Calculated properties

yttrium actinium silver oxide (Y$_2$AcAg$_3$O$_6$) (space group P6$_3$/mcm, No. 193) | r²SCAN | calculated smallest valence-to-conduction band separation at the same k-point 2.92 eV
YCa$_3$BN$_4$ (space group C2/m, No. 12) | r²SCAN | volume per atom 15 Å³ per atom
LuMgGaO4 (space group R3m) | r²SCAN | volume per atom 12 Å³ per atom
Hf2LiPTe2 (space group P-3m1) | r²SCAN | incompressibility 62 GPa
intermetallic RhSn$_4$ (space group C2/m, No. 12) | r²SCAN | net magnetic moment μ 0.0 μB per atom
Li2Ni3F12 (space group P2) | r²SCAN | E$_f$ -2.2 eV/atom
KTaF$_6$ (potassium hexafluorotantalate) (space group Fm$\bar{3}$m, No. 225) | r²SCAN | crystal density 2.94 g/cm3 | decomposition energy ΔE$_d$ (compound minus competing phases) 13 meV/atom | cohesive energy 5.26 eV/atom
MnCl2 (space group Pn-3m) | r2SCAN+U+rVV10 | maximum local moment m$_{max}$ 4.31 Bohr magnetons | saturation magnetisation μ_0M_s 0.00 T | energy advantage of parallel spin alignment over the best alternative arrangement -49 meV per magnetic atom
SrCoO$_3$ (strontium cobaltite) (space group P4$_2$/mnm, No. 136) | r2SCAN+U | volume per atom 11 Å³ per atom; vs measured: SrCoO3 (Pm-3m): volume 11.23 Å³/atom (diffraction)
NbS$_3$ (niobium trisulfide) (space group P2$_1$/m, No. 11) | r2SCAN+rVV10 | E$_{exf}$ 25.2 meV/Å^2
AlAsO4 (space group Pnc2) | r²SCAN | crystal density 5.21 g/cm3 | decomposition energy ΔE$_d$ (compound minus competing phases) 53 meV/atom | cohesive energy 5.09 eV/atom; vs measured: AlAsO4 (trigonal, P3121): density 3.359 g/cm³
bismuth gold bromide (BiAu$_3$Br$_6$) (space group R$\bar{3}$, No. 148) | HSE06 with spin-orbit coupling | direct–fundamental bandgap difference ΔE$_g$ in HSE06 with SOC 0.02 eV
calcium silicide (CaSi$_3$) (space group I4/mmm, No. 139) | r²SCAN | crystal density 2.79 g/cm3 | decomposition energy ΔE$_d$ (compound minus competing phases) 167 meV/atom | electronic density of states at the Fermi level N(E$_F$) 0.27 per eV per atom
Li2ZnO2 (space group Pbcn) | r²SCAN | E$_f$ -1.8 eV/atom
rubidium zinc sulfide (Rb$_2$Zn$_3$S$_4$) (space group Ibam, No. 72) | GGA-PBE | volume per atom 25 Å³ per atom
MnNdB$_2$O$_8$ (space group P$\bar{1}$, No. 2) | r2SCAN+rVV10 | E$_f$ -2.3 eV/atom
Sn$_3$Se$_2$Br$_2$ (space group C2/m, No. 12) | a fit to the RPA's screening (on r2SCAN's bands) | screening parameter μ 1.15 Å⁻¹
PtNa2Cl6 (space group Fm-3m) | HSE | calculated bandgap energy 3.0 eV
sodium niobium tungsten oxide (NaNbWO$_6$) (space group R3, No. 146) | DD-r2SCANH with spin-orbit coupling | DD-r2SCANH minimum direct gap minus fundamental gap 0.03 eV
MgGe(OH)6 (space group P1) | r2SCAN+U+rVV10 | net magnetic moment μ 0.0 μB per atom
cerium lutetium oxide (Ce$_2$Lu$_2$O$_7$) (space group P$\bar{4}$m2, No. 115) | HSE | calculated smallest valence-to-conduction band separation at the same k-point 3.47 eV
Bi$_3$O$_4$HCl$_2$ (space group P1, No. 1) | G₀W₀@r2SCAN (with r2SCAN's spin-orbit coupling added) | calculated E$_g$^dir (G0W0+SOC) 4.02 eV | smallest vertical gap minus band gap by single-shot GW including spin-orbit effects 0.13 eV
TiVC2 (space group R-3m) | GGA-PBE | modulus of elasticity in shear 204 GPa | E 492 GPa
AlP3O9 (space group C2/c), start: r²SCAN | G₀W₀@r2SCAN | minimum direct G0W0 band gap (r2SCAN starting point) 9.87 eV | direct QP gap minus fundamental QP gap (G_0W_0 from r2SCAN) 0.19 eV
Cs2Cu2TiSe4 (space group P42/mcm) | HSE | calculated bandgap energy 2.2 eV
intermetallic Au$_3$Cd (space group Pm$\bar{3}$m, No. 221) | r²SCAN | modulus of elasticity in shear 16 GPa | E 47 GPa
SrCrO$_4$ (strontium chromate) (space group P6$_2$22, No. 180) | PBEsol, Reuss's bound at 300 K | bulk modulus in the Reuss approximation at room temperature calculated with the PBEsol functional 48 GPa
TlC$_8$F (space group P3, No. 143), spin-restricted | r2SCAN+rVV10 | volume per atom 12 Å³ per atom
lithium silver oxide (LiAgO$_2$) (space group C2/m, No. 12) | GGA-PBEsol | volume per atom 11 Å³ per atom
intermetallic MgGa$_3$ (space group I4/mmm, No. 139) | GGA-PBE | incompressibility 48 GPa
Co3CrO8H4 (space group R3) | r2SCAN+rVV10 | calculated bandgap energy 0.8 eV
lithium iron fluoride (LiFeF$_4$) (space group P2$_1$2$_1$2, No. 18) | r2SCAN+U | maximum spin polarization of the current over all directions 0.0 % | largest altermagnetic splitting between spin-up and spin-down bands 0.00 eV | average altermagnetic spin splitting 0.000 eV | energy by which the lowest altermagnetic ordering is favored over its best non-AM competitor -0.3 meV per magnetic atom